DFT results

1. KNbO3 [Amm2], +2.25% shear strain between [100] and [010]: PBE0 calculated E_gap 4.07 eV
2. Pt3Ta [Pm-3m, no. 221]: GGA-PBEsol volume 15.4 Å^3/atom [measured: Pt3Ta (Pmmn): volume 15.39 Å³/atom (diffraction)]
3. L11 CuNi [R-3m, no. 166], ε_biax = +1% in the (0001) plane: WC (remark: doubtful) net magnetization 0.00 μ_B/atom
4. Mg5S2Se2Te [I4mm, no. 107]: GGA-PBE directionally averaged hole effective mass (harmonic mean) 0.467 mₑ
5. GePb7Sn4 [Cm, no. 8]: r2SCAN meta-GGA average of the 4 shortest interatomic distances from the Pb site 2.937 Å
6. S4SnTi, isolated sheet, biaxial strain ε∥ = +1%: HSE06 hybrid DFT CBM depth below vacuum 6.20 eV
7. ScGaAlN3 [I4mm]: revPBE (remark: doubtful) average electron effective mass 0.30 mₑ
8. gamma-HMnO2 [P21/c, no. 14], under 4 GPa: PBE+U volume 8.4 Å^3/atom [measured: HMnO2 (P21/c) at ambient pressure: volume 8.45 Å³/atom (diffraction)]
9. zinc blende ZnSe [F-43m, no. 216], ε_biax = -4.5% in the (001) plane: GGA-PBE (remark: without LO-TO splitting) maximum zone-center phonon frequency (no LO-TO splitting) 213 cm^-1 [measured: unstrained ZnSe (zincblende, F-43m): highest zone-centre phonon 207 cm⁻¹ (Raman scattering)]
10. H2NiO2 [P-3m1], +0.75% biaxial strain in the (0001) plane: rev-vdW-DF2 unit cell dimension a 3.166 Å, c lattice constant 4.417 Å, crystallographic density Dx 4.014 g/cm3, mean distance to the closest neighbouring atom 1.200 Å, minimum first-shell distance around Ni 2.078 Å, longest Ni–neighbour distance in the first coordination sphere 2.078 Å [measured: unstrained H2NiO2 (P-3m1): a = 3.131, c = 4.608 Å (X-ray powder diffraction); unstrained H2NiO2 (β, P-3m1): density 3850 kg/m³]
11. BiF4K [Cmmm, no. 65]: GGA-PBEsol calculated minimum vertical band gap 3.797 eV
12. Mg2O6SiSn [R3, no. 146]: SevenNet-0 (machine-learned potential) bulk modulus K 158 GPa
13. Al2GaS6Sc [R3, no. 146]: GGA-PBE volume 18.9 Å^3/atom
14. Ge3Si11 [Imm2, no. 44], uniaxial [100] strain of +3%, laterally clamped: r2SCAN meta-GGA calculated E_gap 0.47 eV
15. PtNi3Si4 [Pm]: PW91 average DOS within approximately ±0.2 eV of the Fermi level 0.301 states/eV per atom
16. ZrNbN2 [P-6m2], -3% biaxial strain in the (0001) plane: SevenNet-l3i5 (machine-learned potential) (remark: without LO-TO splitting) maximum zone-center phonon frequency (no LO-TO splitting) 777 cm^-1
17. HfO6SnSr2 [Fm-3m, no. 225]: rVV10 (remark: doubtful) directionally averaged hole effective mass (harmonic mean) 1.182 mₑ
18. Ca2Ge3Mn [Pnnm, no. 58]: GGA-PBE unit cell dimension a 10.96 Å, lattice parameter b 11.12 Å, c lattice constant 4.282 Å
19. AuO2 [I41/amd]: GGA-PBEsol ΔHf 0.23 eV/atom
20. B2FeMo [I41md, no. 109]: WC average DOS within approximately ±0.2 eV of the Fermi level 0.470 states/eV per atom, spin polarization ratio near the Fermi energy -25.85 %, highest spin magnetic moment among all atomic sites 1.686 Bohr magnetons
21. GdB12 (gadolinium dodecaboride) [Fm-3m, no. 225]: MS2 average DOS within approximately ±0.4 eV of the Fermi level 0.078 states/eV per atom, spin polarization ratio near the Fermi energy -10.59 %, highest spin magnetic moment among all atomic sites 6.798 Bohr magnetons
22. CdHgS2 [Cm]: MACE-MPA-0+D3(BJ) (machine-learned potential) isotropic shear modulus μ (Hill approximation) 12.52 GPa, polycrystalline Young's modulus (Hill) 34.97 GPa, Poisson's ratio (Voigt–Reuss–Hill average) 0.396, polycrystalline longitudinal sound velocity 3.462 km/s, transverse elastic wave velocity in the polycrystal 1.434 km/s, Debye temperature (elastic) 163.7 K
23. AsCa2O6Sc [I4/m, no. 87]: CHGNet 0.3.0+D3(BJ) (machine-learned potential) (remark: without LO-TO splitting) maximum zone-center phonon frequency (no LO-TO splitting) 828 cm^-1
24. Al4As3Sb [Cm, no. 8]: HSE06@PBE calculated minimum vertical band gap 1.639 eV
25. BiGeSbTe4 [R3m, no. 160], +3% shear deformation between [1-100] and [11-20]: rev-vdW-DF2 E(ε) − E(0) 2.487 meV per atom, τ 0.828 GPa
26. LiI [Fm-3m], at 3 GPa: GGA-PBE calculated minimum vertical band gap 4.779 eV [measured: LiI (Fm-3m) at ambient pressure: band gap 6.0 eV]
27. Cr2O3 (chromium(III) oxide) [R-3c, no. 167], ε_biax = +1% in the (10-10) plane: r2SCAN meta-GGA volume 9.8 Å^3/atom [measured: unstrained Cr2O3 (R-3c): volume 9.66 Å³/atom (diffraction)]
28. Br6CsRbSn2 [P4/mmm, no. 123], ε_biax = +1% in the (100) plane: r2SCAN meta-GGA average in-plane normal stress (+ tensile, − compressive) 0.527 GPa
29. HfGeSi2O8 [I-4m2]: HSE06@PBE calculated minimum vertical band gap 2.874 eV
30. ZrS2 (zirconium disulfide), isolated sheet, biaxial strain ε∥ = -1%: MACE-MPA-0 (machine-learned potential) min. optical phonon freq. at Γ (imag. as negative) 180.2 cm^-1
31. Se4SnV [P3m1, no. 156], ε_biax = -2% in the (0001) plane: PBE+D3(BJ) average DOS within approximately ±0.2 eV of the Fermi level 0.371 states/eV per atom, spin polarization ratio near the Fermi energy 65.81 %, highest spin magnetic moment among all atomic sites 1.231 Bohr magnetons, E(ε) − E(0) 6.729 meV per atom, average in-plane normal stress (+ tensile, − compressive) -2.439 GPa
32. NbO8Si2Y [I-4, no. 82]: SevenNet-0+D3(BJ) (machine-learned potential) isotropic shear modulus μ (Hill approximation) 81.57 GPa, polycrystalline Young's modulus (Hill) 213.5 GPa, single-crystal elastic constant C11 329.0 GPa, single-crystal elastic constant C12 144.4 GPa, single-crystal elastic constant C13 122.9 GPa, single-crystal elastic constant C33 254.5 GPa